Calculated properties

| Formula | Space group | Case | Functional | Remark | Result | experimental value |
|---|---|---|---|---|---|---|
| AuInCu6S4 | R-3, No. 148 | - | r²SCAN | doubtful | mean density of states in a window of roughly ±0.4 eV centred on EF 0.169 states/eV per atom | - |
| ordered Hf0.5Ti0.5Si | Pmc21, No. 26 | ε_biax = +4.5% in the (001) plane, all other strains zero | DFT-LDA | - | mean density of states in a window of roughly ±0.4 eV centred on EF 0.393 states/eV per atom; strain energy 67.75 meV per atom; average of the two in-plane principal stresses (tension taken as positive) 14.31 GPa | - |
| In2B4N5As | P3m1, No. 156 | - | rSCAN | doubtful: the k-mesh, or the interpolation on it, may be too coarse | mean density of states in a window of roughly ±0.4 eV centred on EF 0.188 states/eV per atom | - |
| Sn3Ge8Si3 | Cm, No. 8 | - | GGA-PBE | - | mean density of states in a window of roughly ±0.4 eV centred on EF 0.083 states/eV per atom | - |
| Sn2InAu9 | P2, No. 3 | biaxial ε∥ = +1.2%, (001) plane | GGA-PBEsol | - | mean density of states in a window of roughly ±0.4 eV centred on EF 0.310 states/eV per atom; average of the two in-plane principal stresses (tension taken as positive) 1.161 GPa | - |
| Zr2SeTe3 | P3m1 | - | r²SCAN+SOC | - | mean density of states in a window of roughly ±0.4 eV centred on EF 0.281 states/eV per atom | - |
| Ni3Co2Si10 | I4/mmm, No. 139 | - | GGA-PBE | - | mean density of states in a window of roughly ±0.4 eV centred on EF 0.179 states/eV per atom | - |
| KLuAg8Sb4 | C2/m | - | GGA-PBE | - | mean density of states in a window of roughly ±0.4 eV centred on EF 0.206 states/eV per atom | - |
| VW2MoS8 | P-6m2 | on the lattice of NbW2MoS8 | DFT-LDA | - | mean density of states in a window of roughly ±0.4 eV centred on EF 0.202 states/eV per atom; degree of spin polarisation around EF -6.87 %; maximum site-projected spin moment 0.283 μB | - |
| Zn3Mn | P4/mmm, No. 123 | ε_biax = +1.6% in the (001) plane, all other strains zero | GGA-PBEsol | - | mean density of states in a window of roughly ±0.4 eV centred on EF 0.418 states/eV per atom; maximum site-projected spin moment 2.703 μB; strain energy 3.814 meV per atom; average of the two in-plane principal stresses (tension taken as positive) 3.525 GPa | unstrained Zn3Mn (α): ordered moment 2.5 μB (for Mn, neutron diffraction) |
| CoPd | R-3m, No. 166 | biaxial ε∥ = -2.25%, (0001) plane | r²SCAN | not the ground state | mean density of states in a window of roughly ±0.4 eV centred on EF 1.215 states/eV per atom; maximum site-projected spin moment 2.056 μB | unstrained CoPd (alloy, Fm-3m): ordered moment 2 μB (for Co, neutron diffuse scattering) |
| CrZrNbN3 | I4mm, No. 107 | - | r²SCAN | - | mean density of states in a window of roughly ±0.4 eV centred on EF 0.349 states/eV per atom; maximum site-projected spin moment 2.538 μB | - |
| Zn3Cd3S5Se | Pmm2, No. 25 | - | GGA-PBE | doubtful | mean density of states in a window of roughly ±0.4 eV centred on EF 0.104 states/eV per atom | - |
| Mo2WN3 | C2/m, No. 12 | biaxial ε∥ = +3%, (001) plane | GGA-PBEsol | - | mean density of states in a window of roughly ±0.4 eV centred on EF 0.466 states/eV per atom; strain energy 36.32 meV per atom; average of the two in-plane principal stresses (tension taken as positive) 18.70 GPa | - |
| TaVC2 | P-6, No. 174 | external pressure of 15 GPa | WC | doubtful: the average over energy may be far from the value at the Fermi level itself, and can even change the other way | mean density of states in a window of roughly ±0.4 eV centred on EF 0.441 states/eV per atom | - |
| Sn4Ni4CuAg7 | Pm, No. 6 | biaxial ε∥ = +2%, (010) plane | GGA-PBE | - | mean density of states in a window of roughly ±0.4 eV centred on EF 0.455 states/eV per atom; strain energy 3.919 meV per atom; average of the two in-plane principal stresses (tension taken as positive) 1.728 GPa | - |
| ZrMoSi4 | P2 | -1.6% uniaxial strain along [001] | GGA-PBE | - | mean density of states in a window of roughly ±0.4 eV centred on EF 0.317 states/eV per atom; strain energy 3.172 meV per atom; uniaxial normal stress (compression negative) -4.234 GPa | - |
| Ti5ZrN6 | C2/m, No. 12 | - | r²SCAN | - | mean density of states in a window of roughly ±0.4 eV centred on EF 0.415 states/eV per atom | - |
| Cr4NiMgO8 | F-43m, No. 216 | biaxial ε∥ = +1.2%, (111) plane | DFT-LDA | doubtful | mean density of states in a window of roughly ±0.4 eV centred on EF 0.616 states/eV per atom; degree of spin polarisation around EF 17.03 % | - |
| ordered Zr0.25Ti1.75N | Cm, No. 8 | biaxial ε∥ = +1%, (001) plane | GGA-PBEsol | - | mean density of states in a window of roughly ±0.4 eV centred on EF 0.527 states/eV per atom; strain energy 2.439 meV per atom; average of the two in-plane principal stresses (tension taken as positive) 3.288 GPa | - |
| Al3Ga3N3As2P | P31m, No. 157 | ε_biax = -3.6% in the (0001) plane, all other strains zero | r²SCAN | - | mean density of states in a window of roughly ±0.4 eV centred on EF 0.094 states/eV per atom; strain energy 33.91 meV per atom; average of the two in-plane principal stresses (tension taken as positive) -9.990 GPa | - |
| Ni4Pt3 | C2/m, No. 12 | ferromagnetic (010) planes stacked antiferromagnetically | GGA-PBE | doubtful | mean density of states in a window of roughly ±0.4 eV centred on EF 1.897 states/eV per atom | - |
| SnSi2 | C2/m | on the lattice of GeSi2 | GGA-PBEsol | - | mean density of states in a window of roughly ±0.4 eV centred on EF 0.140 states/eV per atom | - |
| Ti6AlSiC4 | P-6m2 | +2% biaxial strain in the (0001) plane | DFT-LDA | doubtful: the average over energy may be far from the value at the Fermi level itself, and can even change the other way | mean density of states in a window of roughly ±0.4 eV centred on EF 0.322 states/eV per atom | - |
| ordered VS1.75Se0.25 | R3m, No. 160 | - | r²SCAN | - | mean density of states in a window of roughly ±0.4 eV centred on EF 0.464 states/eV per atom; degree of spin polarisation around EF 70.43 %; maximum site-projected spin moment 1.103 μB | - |
| NbTi3O8 | P2/m | +1% biaxial strain in the (010) plane | GGA-PBE | doubtful | mean density of states in a window of roughly ±0.4 eV centred on EF 0.308 states/eV per atom | - |
| Pb2Si6C7Ge | P3m1, No. 156 | with the lattice vectors of Sn2Si6C7Ge | optB88-vdW | - | mean density of states in a window of roughly ±0.4 eV centred on EF 0.147 states/eV per atom | - |
| Al2In4N3P3 | Cm, No. 8 | shear strain of +4.5% between the [010] and [100] directions | vdW-DF-cx | - | mean density of states in a window of roughly ±0.4 eV centred on EF 0.107 states/eV per atom | - |
| ordered ZrGe0.25Si1.75 | C2, No. 5 | with the lattice vectors of Ti4GeSi7 | GGA-PBEsol | - | mean density of states in a window of roughly ±0.4 eV centred on EF 0.307 states/eV per atom | - |
| HfZr4TiN6 | Cm | - | optB88-vdW | - | mean density of states in a window of roughly ±0.4 eV centred on EF 0.307 states/eV per atom | - |
| Ti3Mo3Al2C4 | P-3m1 | - | GGA-PBEsol | - | mean density of states in a window of roughly ±0.4 eV centred on EF 0.384 states/eV per atom | - |
| Co3Fe5B4 | Cm, No. 8 | ε_biax = -2.4% in the (010) plane, all other strains zero | DFT-LDA | doubtful | mean density of states in a window of roughly ±0.4 eV centred on EF 1.024 states/eV per atom | - |